| Formula | Symmetry | Method | Result | measured |
|---|---|---|---|---|
| Al | Fm-3m | r2SCAN meta-GGA | G 43 GPa; Young modulus 113 GPa | shear modulus = 26.5 GPa (isotropic-solid value), Young's modulus = 70 GPa (thin rod) |
| Li2SnSiS4 | Cm, no. 8 | r2SCANh | static dielectric constant ε_0 26.2 | - |
| RaZn2O3 | Immm, no. 71 | HSE06 hybrid DFT | theoretical band-gap energy 2.91 eV | - |
| RhAuBi4 | P4/mmm, no. 123 | Meep, on r2SCAN+rVV10 | extinction ratio of the wire-grid polariser at a wavelength of 248 nm 23.2 dB; transmission of the wire grid at 248 nm 47 % | - |
| 2H-TaSe2 | - | rev-vdW-DF2 | volume per atom 22.2 Å³/atom | volume = 21.58 Å³/atom (diffraction) |
| rock salt SrSe | - | r2SCAN+rVV10 | formation energy -2.39 eV atom⁻¹ | formation enthalpy = -92.2 kcal/mol, or -2 eV/atom (298 K) |
| NiIrSi | Pnma, no. 62 | DFT-LDA | mass density 13.06 g/cm³; energy relative to the most stable decomposition products 22 meV atom⁻¹; electronic DOS g(E_F) 0.68 per eV per atom | - |
| rhombohedral BiFeO3 | R3c | r2SCAN+U+rVV10 | lowest optical phonon frequency 83 1/cm | - |